- NaLiAu<sub>2</sub>F<sub>8</sub> (C2/m): PBE0 theoretical energy gap 5.32 eV
- ordered In<sub>0.8</sub>Al<sub>0.2</sub>P (I-4m2): WC theoretical energy gap 0.86 eV; vs experimental value: In0.8Al0.2P (P63mc): band gap 1.8 eV (nanostructure, 300 K, broad cathodoluminescence peak assigned to the shell)